DFT results

We ran PBEsol on TlFeSe2 (C2/m) (-1% uniaxial strain along [010]) (remark: not the ground state; doubtful) and found that its mean atomic volume is 22.8 A^3/atom. Measurements on unstrained TlFeSe2 (C2/m) find a volume of 25.75 Å³/atom (diffraction). When Al9Ag2Cu4 (C2/m, no. 12) is calculated with EAM (force field), the mean atomic volume is 15.6 A^3/atom.